Calculations on CsRbIn2Br3F3 [R3m, No. 160] with LDA yield a volume of 25.6 Å³ per atom.
With spline MEAM (force field), we obtain for a (1 1 0)-oriented surface of W (20.1 Å film) a surface energy of 2.92 J/m². In the lab, W (Im-3m) shows a mean surface energy of 2.9 J/m² (crystal-vapor).
With LDA, we obtain for Ge substituting for P in GaAlPSb [I212121] (12.5% Ge) a theoretical widest gap near the Fermi level of 0.262 eV and a theoretical gap between filled and empty levels of 0.000 eV.
With LDA, we obtain for a neutral Sb-on-In antisite in In3Sb [Pm-3m] (32-atom cell, Sb-rich) a formation energy of 0.26 eV.
Calculations on Ti5Ge3 [P63/mcm] with PBE yield a density of states within about 0.4 eV of the Fermi level of 0.728 states/eV per atom.
With PBE, we obtain for a (0 0 1)-oriented surface of NiSbS [P213, No. 198] (11.9 Å film) a mean distance to the nearest neighbour of 2.392 Å, a distance between the film's outermost nuclei of 10.56 Å and a shortest distance between two atoms of 2.286 Å.
With PBE+D3(BJ), we obtain for a copper atom occupying a zinc lattice site (CuZn) in ZnSiN2 [R3m, No. 160] (1 in 7) a substitution energy of 1.60 eV.
With LDA, we obtain for a sheet of ZrPI [P3m1] (3 layers) a theoretical band gap of 0.00 eV.
Calculations on a (1 0 0)-oriented surface of ordered Pd2Ge0.5Si0.5 [C2/m, No. 12] (9.9 Å film) with PET-OMAD-S (machine-learned potential) (remark: doubtful) yield a surface energy of 1.15 J/m².
With PBEsol, we obtain for Pb substituting for Ge (next to 6 Co and 3 Ti) in Ti3Co3Ge2Si [P3] (1 in 6) a substitution energy of 2.30 eV.
With PBEsol, we obtain for B1 LiCl a volume of 16.3 Å³ per atom. Measurements on it find a volume of 17.00 Å³/atom (diffraction).
With LDA, we obtain for a tin atom occupying an antimony lattice site (SnSb) (site 2 of 4) in ordered Ga0.75Al0.25Sb [P3m1, No. 156] (25% Sn) a theoretical gap between filled and empty levels of 0.000 eV.